DFT results

With hybrid DFT (HSE06), we obtain for YCuTi2O6 (space group Pmn21) a theoretical band gap of 2.0 eV.
Calculations on ordered PbS<sub>0.25</sub>Se<sub>0.25</sub>Te<sub>0.5</sub> (space group P2/m) with HSEsol yield a theoretical band gap of 1.0 eV.
Calculations on AsHLiO<sub>10</sub>P<sub>3</sub> (space group C2) with MACE-MPA-0 (machine-learned potential) (remark: without LO-TO splitting) yield a top optical phonon of 1270 cm-1.
With DFT (r2SCAN), we obtain for yttrium orthoaluminate (space group R32) (+1.2% [1-100] uniaxial strain) a mean electron mass of 0.55 m_e.
Calculations on InO<sub>3</sub>Sc (space group C2/m) with MACE-MPA-0 (machine-learned potential) yield an energy of formation of -2.6 eV/atom.
Calculations on strontium zirconate (space group Cmcm) (under biaxial strain of -2.25% in the (001) plane, other dimensions fixed) with DFT (PBEsol) (remark: doubtful) yield an energy relative to the unstrained cell of 17.16 meV/atom.
Calculations on ordered Cs<sub>0.5</sub>Rb<sub>0.5</sub>Cl<sub>0.5</sub>I<sub>0.5</sub> (space group P4mm) (ε<sub>biax</sub> = -2.4% in the (001) plane) with optB88-vdW yield a volume of 46 Å³/atom.
Calculations on Ga<sub>2</sub>O<sub>5</sub>Zn<sub>2</sub> (space group P6<sub>3</sub>/mmc) with HSE06@PBE yield a theoretical band gap of 2.8 eV.
With DFT (PBEsol), we obtain for tetragonal HfZr2NbO8 (space group P-4m2) ((110) in-plane biaxial strain of +3%) a strain normal to the (110) plane of -1.494 %.
With PET-OMAD-S (machine-learned potential), we obtain for BaPbS2 (space group R-3m) (-1% uniaxial strain along [11-20]) an energy relative to the unstrained cell of 0.456 meV/atom and a uniaxial stress, positive in tension of -0.499 GPa.
With PBE+D3(BJ), we obtain for ordered MoS<sub>1.5</sub>Te<sub>0.5</sub> (space group P3m1) (+1.5% [0001] uniaxial strain) an energy relative to the unstrained cell of 0.653 meV/atom and a uniaxial stress, positive in tension of 0.924 GPa.
Calculations on Co3NiSi8 (space group Cmmm) (+1% uniaxial strain along [010]) with DFT (r2SCAN) yield a volume of 13 Å³/atom.
Calculations on C<sub>3</sub>Ge<sub>3</sub>Pb<sub>2</sub>Si<sub>4</sub> (space group P3m1) (pressurized to 1 GPa) with rev-vdW-DF2 yield a theoretical band gap of 0.0 eV.
Calculations on ordered FeCo<sub>2</sub>In<sub>0.5</sub>Al<sub>0.5</sub> (space group R-3m) (ε<sub>biax</sub> = +2.4% in the (0001) plane) with r2SCAN+rVV10 yield a net moment of 1.3 μB/atom.
With HSE06@PBE, we obtain for orthorhombic barium bromide a theoretical band gap of 5.3 eV.
Calculations on CaTe<sub>2</sub> (space group Pa-3) with DFT (PBE) yield a density of 4.462 g/cm³, a mean distance to the nearest neighbour of 2.932 Å, a lattice constant a of 7.603 Å and a mean distance from the Ca site to its 6 nearest neighbours of 3.205 Å.
With DFT (r2SCAN), we obtain for BiGaO<sub>4</sub> (space group P3<sub>1</sub>21) (ε<sub>biax</sub> = -3% in the (0001) plane) (remark: doubtful) a hole mass (harmonic mean over directions) of 2.038 m_e.
Calculations on sodium lanthanum titanate (space group P4/mmm) with SCAN yield a theoretical band gap of 2.4 eV.
With DFT (PBE), we obtain for MgZn5O6 (space group Cm) (-3% uniaxial strain along [100]) a mean electron mass of 0.19 m_e.
Calculations on BiSbTe<sub>3</sub> (space group C2/m) with PBE+D3(BJ) yield a volume of 32 Å³/atom.
Calculations on AsLiRh<sub>2</sub> (space group Fm-3m) (pressurized to 3 GPa) with PET-OMat-S (machine-learned potential) (remark: without LO-TO splitting) yield a top optical phonon of 436 cm-1.
Calculations on PbSb<sub>2</sub>Ti (space group R3m) with vdW-DF-cx yield a lowest optical phonon at the zone centre (negative if imaginary) of 18.96 cm⁻¹.
With DFT (LDA), we obtain for L12 Co<sub>3</sub>Nb (space group Pm-3m) (pressurized to 7.5 GPa) an elastic constant C44 of 200.0 GPa, a Poisson's ratio (Hill average) of 0.282, a longitudinal speed of sound in a polycrystal of 7.231 km/s, a transverse speed of sound in a polycrystal of 3.981 km/s and an elastic Debye temperature of 592.8 K.
Calculations on As<sub>5</sub>ScV<sub>3</sub> (space group P-62m) with DFT (PBEsol) yield a volume of 23 Å³/atom.
With PW91, we obtain for WC-type MoN (space group P-6m2) a volume of 10 Å³/atom. When MoN (P63mc) is measured, the volume is 10.01 Å³/atom (diffraction).
With PET-OMAD-S (machine-learned potential), we obtain for ordered In<sub>0.5</sub>Al<sub>0.5</sub>As<sub>0.5</sub>Sb<sub>0.5</sub> (space group R3m) (ε<sub>biax</sub> = -2.4% in the (0001) plane) a volume of 28 Å³/atom.
Calculations on an atomically thin sheet of Bi<sub>2</sub>SeTe<sub>2</sub> (isotropic in-plane strain of +2%) with DFT (PBE) yield a theoretical smallest direct gap of 1.092 eV.
With DFT (PBE), we obtain for InVCSn (space group P3m1) (at 0.5 GPa) a lattice constant a of 3.465 Å, a lattice constant c of 7.613 Å, a density of 6.219 g/cm³, a mean distance to the nearest neighbour of 2.156 Å, a shortest distance from Sn to its first shell of neighbours of 2.872 Å and a longest distance from Sn to its first shell of neighbours of 2.888 Å.
With DFT (PBEsol), we obtain for an atomically thin sheet of Hf<sub>2</sub>S<sub>8</sub>SnTi (uniaxial strain of +1% in the sheet plane, transverse to the shortest primitive vector) a lattice constant a of 3.545 Å, a lattice constant b of 12.51 Å, a mean distance to the nearest neighbour of 2.480 Å, a height between the outermost atoms of 3.089 Å, a shortest distance from S to its first shell of neighbours of 2.378 Å and a longest distance from S to its first shell of neighbours of 2.638 Å.
With DFT (PBEsol), we obtain for SrHfTa2O8 (space group Cm) (-0.75% biaxial strain in the (001) plane) a volume of 13 Å³/atom.
Calculations on CsF<sub>4</sub>Ga (space group I-4m2) with DFT (LDA) yield a lattice constant a of 7.569 Å, a lattice constant c of 3.719 Å, a density of 4.343 g/cm³ and a mean distance to the nearest neighbour of 1.969 Å.
Calculations on ScLaInAlO6 (space group R3) with DFT (r2SCAN) (remark: doubtful) yield a hole mass (harmonic mean over directions) of 2.087 m_e.